{"formula": "orthorhombic CClN", "sg": "Pmmn, #59", "case": "at 1.5 GPa", "xc": "HSE06+D3", "cell parameter a [Å]": 3.672, "lattice parameter b [Å]": 5.409, "lattice parameter c [Å]": 5.568, "density [g/cm^3]": 1.846, "average nearest-neighbor distance [Å]": 1.304, "d_min(C–first shell) [Å]": 1.156, "measured": "CClN (Pmmn): a = 3.977, b = 5.684, c = 5.74 Å (diffraction, on the paper's own axes)"}
{"formula": "Mg2YSi2", "sg": "P4/mmm", "case": "-1.6% biaxial strain in the (001) plane", "xc": "r2SCAN", "cell parameter a [Å]": 4.106, "lattice parameter c [Å]": 5.816, "density [g/cm^3]": 3.280, "average nearest-neighbor distance [Å]": 2.619, "d_min(Y–first shell) [Å]": 3.119, "d_max from Y to its first coordination shell [Å]": 3.119}
{"formula": "tetragonal CuInSiS4", "sg": "I-4, #82", "case": "-0.5% biaxial strain in the (001) plane", "xc": "r2SCAN", "cell parameter a [Å]": 5.568, "lattice parameter c [Å]": 9.804, "density [g/cm^3]": 3.657, "average nearest-neighbor distance [Å]": 2.208, "d_min(Cu–first shell) [Å]": 2.299, "d_max from Cu to its first coordination shell [Å]": 2.299}
{"formula": "tetragonal BaAgGa3", "sg": "I4mm, #107", "xc": "PBEsol", "cell parameter a [Å]": 4.496, "lattice parameter c [Å]": 11.00, "density [g/cm^3]": 6.786, "average nearest-neighbor distance [Å]": 2.798}
{"formula": "orthorhombic Rb2PdF3Cl", "sg": "Amm2, #38", "xc": "r2SCAN", "cell parameter a [Å]": 3.805, "lattice parameter b [Å]": 9.938, "lattice parameter c [Å]": 8.305, "density [g/cm^3]": 3.911, "average nearest-neighbor distance [Å]": 2.270}
{"formula": "trigonal NaHf2N3", "sg": "P-3m1, #164", "xc": "HSE06", "cell parameter a [Å]": 3.240, "lattice parameter c [Å]": 8.334, "density [g/cm^3]": 9.252, "average nearest-neighbor distance [Å]": 2.225, "d_min(Na–first shell) [Å]": 2.581, "d_max from Na to its first coordination shell [Å]": 2.581}
{"formula": "trigonal InGaTe2", "sg": "P3m1, #156", "xc": "r²SCAN+D3(BJ)", "cell parameter a [Å]": 4.188, "lattice parameter c [Å]": 17.42, "density [g/cm^3]": 5.518, "average nearest-neighbor distance [Å]": 2.683, "d_min(Te–first shell) [Å]": 2.704, "d_max from Te to its first coordination shell [Å]": 2.815}
{"formula": "triclinic ZnIn3AsSe4", "sg": "P1, #1", "xc": "r2SCAN", "cell parameter a [Å]": 5.864, "lattice parameter b [Å]": 7.154, "lattice parameter c [Å]": 7.195, "density [g/cm^3]": 5.280, "average nearest-neighbor distance [Å]": 2.533}
{"formula": "InAl3N4", "sg": "R3m", "xc": "PBEsol", "cell parameter a [Å]": 3.193, "lattice parameter c [Å]": 31.66, "density [g/cm^3]": 4.487, "average nearest-neighbor distance [Å]": 1.912, "d_min(In–first shell) [Å]": 2.068, "d_max from In to its first coordination shell [Å]": 2.166}
{"formula": "orthorhombic In2B3As3Sb2", "sg": "Imm2, #44", "case": "at 16 GPa", "xc": "PBEsol", "remark": "doubtful: the k-mesh, or the interpolation on it, may be too coarse", "cell parameter a [Å]": 3.193, "lattice parameter c [Å]": 30.24, "average nearest-neighbor distance [Å]": 2.123, "average distance from the In site to its 4 nearest neighbors [Å]": 2.677}
{"formula": "triclinic AgInSnTe3Se", "sg": "P1, #1", "xc": "HSE06", "cell parameter a [Å]": 6.228, "lattice parameter b [Å]": 6.280, "lattice parameter c [Å]": 7.424, "density [g/cm^3]": 5.639, "average nearest-neighbor distance [Å]": 2.683}
{"formula": "monoclinic Rb2SrCd2S4", "sg": "C2/m, #12", "case": "-1% biaxial strain in the (001) plane", "xc": "r2SCAN", "cell parameter a [Å]": 16.08, "lattice parameter b [Å]": 4.224, "lattice parameter c [Å]": 8.027, "density [g/cm^3]": 3.952, "average nearest-neighbor distance [Å]": 2.769, "d_min(Rb–first shell) [Å]": 3.450}
{"formula": "Co2Fe3", "sg": "C2/m", "case": "-2.4% biaxial strain in the (001) plane", "xc": "r2SCAN", "cell parameter a [Å]": 11.41, "lattice parameter b [Å]": 3.910, "lattice parameter c [Å]": 2.500, "density [g/cm^3]": 8.568, "average nearest-neighbor distance [Å]": 2.392, "d_min(Fe–first shell) [Å]": 2.387}
{"formula": "cubic RbKNaSb", "sg": "F-43m, #216", "xc": "PBEsol", "cell parameter a [Å]": 8.139, "density [g/cm^3]": 3.318, "average nearest-neighbor distance [Å]": 3.524}
{"formula": "vacancy-ordered double perovskite Rb2ZrCl6", "sg": "Fm-3m, #225", "xc": "HSE06", "cell parameter a [Å]": 10.37, "density [g/cm^3]": 2.830, "average nearest-neighbor distance [Å]": 2.732, "measured": "a = 10.18 Å (K2PtCl6 type), density = 2.94 g/cm³ (298 K)"}
{"formula": "HfZr4Se10", "sg": "P-3m1", "xc": "r²SCAN+rVV10", "cell parameter a [Å]": 3.782, "lattice parameter c [Å]": 30.93, "density [g/cm^3]": 5.777, "average nearest-neighbor distance [Å]": 2.687, "d_min(Se–first shell) [Å]": 2.675, "d_max from Se to its first coordination shell [Å]": 2.690}
{"formula": "monoclinic Sc3S4", "sg": "C2/m, #12", "xc": "r2SCAN", "cell parameter a [Å]": 12.21, "lattice parameter b [Å]": 3.679, "lattice parameter c [Å]": 6.403, "density [g/cm^3]": 3.097, "average nearest-neighbor distance [Å]": 2.560, "angle β between the conventional lattice vectors a and c [degrees]": 101.3}
{"formula": "BaMg2SeS2", "sg": "Immm", "xc": "HSE06", "cell parameter a [Å]": 4.126, "lattice parameter b [Å]": 5.263, "lattice parameter c [Å]": 13.30, "density [g/cm^3]": 3.782, "average nearest-neighbor distance [Å]": 2.654, "mean nearest-neighbour (NN) distance of sulfur for a coordination number of 2 [Å]": 2.494}
{"formula": "monoclinic BaPbCdO2Br2", "sg": "Cm, #8", "xc": "HSE06", "cell parameter a [Å]": 12.43, "lattice parameter b [Å]": 4.094, "lattice parameter c [Å]": 8.059, "density [g/cm^3]": 6.134, "average nearest-neighbor distance [Å]": 2.453, "angle β between the conventional lattice vectors a and c [degrees]": 121.1}
{"formula": "Ti2Ru2CN", "sg": "Imm2", "xc": "r2SCAN", "cell parameter a [Å]": 4.129, "lattice parameter b [Å]": 4.230, "lattice parameter c [Å]": 8.119, "density [g/cm^3]": 7.586, "average nearest-neighbor distance [Å]": 2.003}
{"formula": "Mn3FeNi2", "sg": "P4/mmm", "case": "+3% biaxial strain in the (110) plane", "xc": "r2SCAN", "cell parameter a [Å]": 2.928, "lattice parameter c [Å]": 9.008, "density [g/cm^3]": 7.275, "average nearest-neighbor distance [Å]": 2.515, "d_min(Ni–first shell) [Å]": 2.497, "d_max from Ni to its first coordination shell [Å]": 3.057}
{"formula": "A-type La2O3", "case": "-1.5% uniaxial strain along [11-20]", "xc": "r2SCAN", "cell parameter a [Å]": 3.949, "lattice parameter c [Å]": 6.151, "density [g/cm^3]": 6.595, "average nearest-neighbor distance [Å]": 2.428, "d_min(La–first shell) [Å]": 2.361, "d_max from La to its first coordination shell [Å]": 2.788, "measured": "unstrained La2O3 (P-3m1): density = 6.51 g/cm³ (theoretical full density); unstrained La2O3 (hexagonal, P-3m1): a = 3.94, c = 6.13 Å"}
{"formula": "rhombohedral MgZn3O4", "sg": "R-3m, #166", "case": "at 2 GPa", "xc": "r2SCAN", "cell parameter a [Å]": 3.001, "lattice parameter c [Å]": 29.37, "density [g/cm^3]": 6.186, "average nearest-neighbor distance [Å]": 2.115, "d_min(Zn–first shell) [Å]": 2.128, "d_max from Zn to its first coordination shell [Å]": 2.137}
{"formula": "δ-AuSn", "sg": "P63/mmc", "case": "+2.4% biaxial strain in the (0001) plane", "xc": "r2SCAN", "cell parameter a [Å]": 4.463, "lattice parameter c [Å]": 5.507, "density [g/cm^3]": 11.04, "average nearest-neighbor distance [Å]": 2.837, "d_min(Au–first shell) [Å]": 2.754, "d_max from Au to its first coordination shell [Å]": 2.921, "measured": "unstrained AuSn (NiAs type, P63/mmc): a = 4.32 Å; unstrained AuSn (δ, NiAs type, P63/mmc): density = 11.74 g/cm³"}
{"formula": "CaH2S2", "sg": "P-3m1", "xc": "r²SCAN+D3(BJ)", "cell parameter a [Å]": 4.340, "lattice parameter c [Å]": 5.799, "density [g/cm^3]": 1.865, "average nearest-neighbor distance [Å]": 1.640}
{"formula": "rhombohedral ZnGeN2", "sg": "R3m, #160", "xc": "r²SCAN+D3(BJ)", "cell parameter a [Å]": 3.173, "lattice parameter c [Å]": 15.77, "density [g/cm^3]": 6.017, "average nearest-neighbor distance [Å]": 1.866}
{"formula": "monoclinic Sr3CaSe8", "sg": "P2, #3", "case": "+1.6% uniaxial strain along [001]", "xc": "HSE06", "cell parameter a [Å]": 8.745, "lattice parameter b [Å]": 4.669, "lattice parameter c [Å]": 9.410, "density [g/cm^3]": 4.514, "average nearest-neighbor distance [Å]": 2.652, "d_min(Se–first shell) [Å]": 2.409}
{"formula": "tetragonal Au2BrI", "sg": "P42cm, #101", "xc": "r²SCAN+D3(BJ)", "cell parameter a [Å]": 4.243, "lattice parameter c [Å]": 13.29, "density [g/cm^3]": 8.343, "average nearest-neighbor distance [Å]": 2.524}
{"formula": "orthorhombic SO2", "sg": "Aea2, #41", "case": "at 2 GPa", "xc": "HSE06+D3", "cell parameter a [Å]": 5.804, "lattice parameter b [Å]": 5.672, "lattice parameter c [Å]": 5.844, "density [g/cm^3]": 2.212, "average nearest-neighbor distance [Å]": 1.423, "d_min(S–first shell) [Å]": 1.423, "measured": "SO2 (Aea2): a = 6.07, b = 5.94, c = 6.14 Å (143 K, diffraction, on the paper's own axes); SO2 (phase not stated) at ambient pressure: density = 1.928 g/cm³ (82 K)"}
{"formula": "rhombohedral Sn3GeSi", "sg": "R3m, #160", "xc": "r2SCAN", "cell parameter a [Å]": 4.363, "lattice parameter c [Å]": 53.51, "density [g/cm^3]": 5.159, "average nearest-neighbor distance [Å]": 2.604}
{"formula": "HfSeTe", "sg": "C2/m", "xc": "r²SCAN+rVV10", "cell parameter a [Å]": 14.50, "lattice parameter b [Å]": 3.872, "lattice parameter c [Å]": 6.681, "density [g/cm^3]": 7.534, "average nearest-neighbor distance [Å]": 2.737, "angle β between the conventional lattice vectors a and c [degrees]": 115.2}
{"formula": "ScZrTaO6", "sg": "P42nm", "case": "-1.2% biaxial strain in the (001) plane", "xc": "HSE06", "cell parameter a [Å]": 4.734, "lattice parameter c [Å]": 9.575, "density [g/cm^3]": 6.394, "average nearest-neighbor distance [Å]": 2.002, "d_min(Zr–first shell) [Å]": 2.067, "d_max from Zr to its first coordination shell [Å]": 2.106}